{"compound": "Ti2Mo2S5Se3", "space_group": "P3m1, trigonal", "system": "[11-20], [1-100] shear strain component = +2.25%", "method": "HSE06+D3(BJ)", "calculated Eg [eV]": 0.0}
{"compound": "Sr2N2Cl", "space_group": "C2/c", "method": "r2SCAN", "formation energy [eV per atom]": -1.4}
{"compound": "Mg3ZnO4", "space_group": "Pmm2", "system": "at 16 GPa", "method": "PBEsol", "calculated Eg [eV]": 2.0}
{"compound": "Si2SnGe", "space_group": "Cc, monoclinic", "system": "-2% uniaxial strain parallel to [001]", "method": "SevenNet-0 (machine-learned potential)", "volume [Å³ per atom]": 24}
{"compound": "In3Ga4P4As3", "space_group": "R3m, rhombohedral", "method": "r2SCAN", "ρ [g/cm3]": 4.874, "average distance from each atom to its closest neighbor [angstrom]": 2.453, "a [angstrom]": 4.047, "unit-cell edge length c [angstrom]": 70.05, "avg. NN distance at the Ga site (4 neighbors) [angstrom]": 2.435}
{"compound": "ZrS", "space_group": "P4/nmm, tetragonal", "method": "HSE06", "volume [Å³ per atom]": 18, "measured": "volume = 19.88 Å³/atom (diffraction)"}
{"compound": "MnFe5", "space_group": "F-43m, cubic", "system": "at 5 GPa", "method": "HISS", "remark": "doubtful: the run may have ended in a false, metastable or unconverged electronic or spin state; without LO-TO splitting", "ω_max(Γ) [cm-1]": 378}
{"compound": "Li2HgSiS2Se2", "space_group": "Fmm2, orthorhombic", "method": "PBEsol", "lowest zone-center optical phonon frequency (negative if imaginary) [cm-1]": 38.52, "relative permittivity εr (electronic contribution, averaged over directions)": 6.335, "static refractive index n(0) averaged over directions": 2.517}
{"compound": "CaZnGe", "space_group": "P6_3mc, hexagonal", "system": "at 0.5 GPa", "method": "PBEsol", "lowest zone-center optical phonon frequency (negative if imaginary) [cm-1]": 86.76}
{"compound": "Nb4TiN5", "space_group": "Amm2, orthorhombic", "method": "r2SCAN", "volume [Å³ per atom]": 11}
{"compound": "In4NAs2Bi", "space_group": "P3m1, trigonal", "method": "r2SCAN", "average DOS within approximately ±0.2 eV of the Fermi level [states/eV per atom]": 0.165}
{"compound": "BaAgZn2Ga", "space_group": "Imm2, orthorhombic", "system": "at 3 GPa", "method": "HSEsol+SOC", "volume [Å³ per atom]": 21}